DFT results

Formula & Symmetry & System & Theory & Remark & Calculated bandgap [eV] & measured \\
\hline
Sb2STe2 & P2/m & - & r2SCANh & - & 0.5 & - \\
HfPd7 & Fm-3m & - & HSE06 & - & 0.0 & - \\
LiSbO3 & R-3c & - & vdW-DF & - & 2.2 & - \\
Sc4Te3Se & Cmmm & ordered Imma structure with 42% unlike-atom pairs & WC & - & 0.0 & - \\
MnB4 & Immm & +0.5% biaxial strain in the (001) plane & r2SCAN & - & 0.0 & - \\
scheelite-type YVO4 & - & biaxial ε∥ = -1.2%, (100) plane & GLLB-SC & - & 4.6 & unstrained YVO4 (I41/amd): band gap 3.8 eV \\
La2Ni2SnSiAs2 & P4mm & -0.5% biaxial strain in the (001) plane & HISS+SOC & - & 0.0 & - \\
Ga7P5Sb2 & R3m & lattice fixed to that of In7P5Sb2 & HSE06 & - & 0.0 & - \\
Ti2MoSe2Te4 & P3m1 & on the lattice of W2MoSe2Te4 & vdW-DF-C09 & - & 0.0 & - \\
Zr3NbSe8 & P-6m2 & - & MS-PBEl & - & 0.0 & - \\
Ba2Sr2Se3Te & I4/mmm & - & HSE06 & - & 2.7 & - \\
1T-PdSe2 & P-3m1 & started as octahedral (1T) & LDA & - & 0.0 & PdSe2 (Pbca): band gap 0.4 eV (powder, resistivity) \\
Sr2MgPd4Sb3 & P-4m2 & biaxial ε∥ = +3.6%, (100) plane & v2-sregTM & - & 0.0 & - \\
Nb6Cr5Ni & Immm & -1.2% strain applied along the [001] axis & HSE06 & - & 0.0 & - \\
MgCdS2 & P4/mmm & at 12 GPa & r2SCAN0 & - & 2.2 & - \\
PtZr3S6Se2 & R-3m & -1.6% strain applied along the [0001] axis & LAK & - & 0.5 & - \\
NbAu2 & P6/mmm & biaxial ε∥ = +2%, (0001) plane & HSE06 & - & 0.0 & - \\
α-quartz GeO2 & - & -3% strain applied along the [0001] axis & AM05 & - & 3.0 & unstrained GeO2 (hexagonal, quartz type, P3121): band gap 6.6 eV \\
SrPbPI & Pmm2 & - & HISS & - & 0.8 & - \\
C40 CrSi2 & P6222 & - & HSE06 & - & 1.2 & band gap 0.35 eV \\
In6N3P2As & Pmm2 & - & HSE06 & - & 0.0 & - \\
Sr2CrTaO6 & I4/m & - & HSE06 & not the ground state & 3.8 & - \\
In3AlSb4 & Amm2 & - & HSE06 & - & 0.7 & - \\
C4H8N3O4As & P1 & pressurized to 1 GPa & DSH & - & 6.3 & - \\
KTlCdSiS4 & I222 & - & TPSSh & - & 3.6 & - \\
BaCaO2 & P4/nmm & - & HSE06 & - & 3.6 & - \\
Ag2ZnF4 & Aem2 & - & r2SCAN & - & 1.5 & - \\
MgZnSe2 & Pmc21 & - & LMBJ & - & 3.3 & - \\
InSbO4 & Cmmm & - & WC & - & 0.7 & - \\
C4H10N12O8 & C2/c & at 3 GPa & HSE06+D3(BJ) & - & 4.1 & - \\
MgCdPbHgSe4 & I-4 & pressurized to 1.5 GPa & PBE0 & - & 2.3 & - \\
C4H5ClN2O4 & P21/c & pressurized to 3 GPa & r2SCAN+rVV10 & - & 3.5 & - \\